First-principles data

## thortveitite-type In2Ge2O7 (space group C2/m)
HSE06 results
lattice parameter a: 6.682 Å
unit cell dimension b: 8.847 Å
lattice parameter c: 4.950 Å
calculated density: 5.662 g cm⁻³
β (conventional cell): 102.6 degrees
experiment: a = 6.647, b = 8.773, c = 4.918 Å (300 K, X-ray diffraction, on the paper's own axes)

## Mg2GeO4 (magnesium orthogermanate) (space group I-42d, no. 122), on the lattice of Mg2SiO4
B3LYP results
calculated band gap: 5.86 eV
experiment: Mg2GeO4 (spinel, Fd-3m): optical gap = 5.1 eV (film, spectroscopic ellipsometry)

## ScTaS4 (space group P2/m)
LDA results
bulk modulus: 50 GPa

## Ba-Cu-Ga compound BaCuGa3 (space group I4mm, no. 107)
r²SCAN results
calculated band gap: 0.00 eV

## Cs2MnF5 (cesium manganese fluoride) (space group P4/mmm, no. 123)
PBEsol results
remark: not the ground state; doubtful: the gap is so narrow that the bands may be inverted
electron effective mass: 3.40 mₑ

## Sc2Pt2Ge3 (space group Cmcm)
PET-OMat-S (machine-learned potential) results
bulk modulus: 118 GPa

## Sn2CoN2 (space group I4/mmm)
r²SCAN results
remark: doubtful
largest single-site spin moment (m_max): 2.000 μ_B

## La2OS2 (space group P4/nmm)
HSE06+D3(BJ) results
electron effective mass: 0.42 mₑ